According to r2SCAN, α-N4Si3 has a reflectance at 58.4 nm by TDDFT of 29.0 %, a reflectance at 30.4 nm by TDDFT of 0.90 %, a depth of absorption at 58.4 nm by TDDFT of 6.7 nm and a depth of absorption at 30.4 nm by TDDFT of 30.9 nm.
According to r2SCAN, rhombohedral BaO3Te (#160) (remark: without LO-TO splitting) has a highest zone-center phonon frequency of 609 cm⁻¹. Experimentally, BaO3Te (P21/m) has a highest zone-centre phonon of 750 cm⁻¹ (infrared absorption).
According to r2SCAN, rhombohedral Ba3O6Te (#148) has an electronic permittivity of 3.70, a lowest optical vibration at Γ of 64 cm⁻¹, a highest vibration at Γ, with the longitudinal shift of 698 cm⁻¹ and a mean frequency of the polar vibrations of 129 cm⁻¹.
At the isotropic Eliashberg theory in PBEsol level, tetragonal GeLaORu (#129) shows a superconducting temperature by isotropic Eliashberg theory of 1.7 K.